Calculated properties

Task: estimate the r2SCAN with independent particles and HSE06's gap, at 589 nm result for Ba<sub>3</sub>BP<sub>3</sub>O<sub>12</sub> [Ibca] (gap: HSE06, wavelength: 589, thickness: 500).
Answer: refractive index at 589 nm, if that lies below the direct gap 1.64 and birefringence at 589 nm, if that lies below the direct gap 0.022

Task: estimate the r2SCAN+U result for Ca<sub>2</sub>MnTiO<sub>5</sub> [Ima2].
Answer: largest atomic moment 3.98 μB, magnetisation 0.00 T and lead of parallel spins over the best other order -28 meV per magnetic atom

Task: estimate the r2SCAN result for V<sub>5</sub>C<sub>2</sub> [C2/c].
Answer: magnetic moment 0.00 μB per atom

Task: estimate the r2SCAN result for delafossite CuAlO<sub>2</sub> [R-3m].
Answer: lattice thermal conductivity along c at 300 K by the Boltzmann equation in r2SCAN 74.78 W/(m K), free path beyond which half of the heat is carried at 300 K by the Boltzmann equation in r2SCAN 83.4 nm, mean lattice thermal conductivity with one isotope of each element at 300 K by the Boltzmann equation in r2SCAN 63.33 W/(m K), share of the heat-carrying phonons' scattering that is by four-phonon collisions at 300 K by the Boltzmann equation in r2SCAN 9.0 % and lattice thermal conductivity in its best direction at 300 K by the Boltzmann equation in r2SCAN 74.78 W/(m K)
Experiment gives it a thermal conductivity of 3.5 W/(m K) (delafossite, 298 K).

Task: estimate the r2SCAN result for Ni<sub>7</sub>ZnAs<sub>2</sub> [I4/mmm].
Answer: density 8.46 g/cm³, energy above competing phases 29 meV/atom, cohesive energy 4.15 eV/atom and states at Fermi level 0.49 per eV per atom

Q: What does r2SCAN give for PbSnTeSe [R3m]?
A: The density is 7.09 g/cm³, the energy above competing phases is 29 meV/atom and the cohesive energy is 3.17 eV/atom.

Q: What does r2SCAN give for thorianite (ThO<sub>2</sub>)?
A: The volume is 14.7 Å³ per atom.
Experiment gives ThO2 (Fm-3m) a volume of 14.57 Å³/atom (diffraction).

Task: estimate the r2SCAN result for CaLaMgSbO6 [P21].
Answer: density 5.67 g/cm³ and cohesive energy 5.58 eV/atom

Task: estimate the HSE06 result for FeAl<sub>2</sub>S<sub>4</sub> [P-3m1].
Answer: calculated band gap 2.38 eV

Task: estimate the r2SCAN+D4 result for Y2C electride [R-3m].
Answer: shear modulus 33 GPa and Young's modulus 86 GPa

Task: estimate the r2SCAN+U result for a (110) slab of Ca<sub>4</sub>Al<sub>6</sub>O<sub>13</sub> [I-43m].
Answer: ionization energy 4.81 eV

Task: estimate the r2SCAN result for a (001) slab of Ti<sub>4</sub>ON [P2/m].
Answer: work function 4.44 eV

Q: What does r2SCAN give for pyrite-type RuTe<sub>2</sub>?
A: The density is 8.85 g/cm³, the energy above competing phases is 11 meV/atom and the cohesive energy is 4.00 eV/atom.
Experiment gives it a density of 9.066 g/cm³ (pyrite).

Task: estimate the r2SCAN result for TaVSi4 [P2].
Answer: density 7.04 g/cm³, energy above competing phases 24 meV/atom, cohesive energy 5.63 eV/atom and states at Fermi level 0.41 per eV per atom

Task: estimate the r2SCAN result for Ag<sub>5</sub>Au<sub>4</sub>Zn<sub>2</sub> [P-1].
Answer: shear modulus 22 GPa and Young's modulus 61 GPa

Task: estimate the r2SCAN result for a (201) slab of alpha-Nb<sub>2</sub>C [Pnma].
Answer: work function 3.84 eV

Task: estimate the r2SCAN result for Mg3AsN [Pnma].
Answer: density 3.59 g/cm³ and energy above competing phases -34 meV/atom

Q: What does r2SCAN give for a (10-10) slab of Sr<sub>2</sub>Rh<sub>12</sub>Bi<sub>7</sub> [P-6]?
A: The surface energy is 0.77 J/m².

Task: estimate the r2SCAN+rVV10 result for a (100) slab of Hg<sub>2</sub>In<sub>5</sub>Te<sub>2</sub> [Cmce].
Answer: surface energy 0.40 J/m²

Q: What does r2SCAN give for Nb<sub>5</sub>Se<sub>4</sub> [I4/m]?
A: The magnetic moment is 0.00 μB per atom.

Task: estimate the r2SCAN result for the (010) surface of C-type AlP3O9 [Cc] (remark: perhaps lowered by a distortion).
Answer: surface energy 1.67 J/m²

Task: estimate the HSE06, on the structure from r2SCAN+U result for NaCaMgFeSi<sub>4</sub>O<sub>12</sub> [C2].
Answer: electronic permittivity 2.96

Task: estimate the r2SCAN result for a (102) slab of Cu<sub>2</sub>AlBSe<sub>4</sub> [I-4].
Answer: surface energy 0.45 J/m²

Task: estimate the r2SCAN, for the best-conducting or the mean polarisation result for D022 NbGa<sub>3</sub> (remark: above a zero of ε1 at 0.37 eV that is too damped to count).
Answer: energy of the lowest plasmon for the best-conducting or the mean polarisation 15.95 eV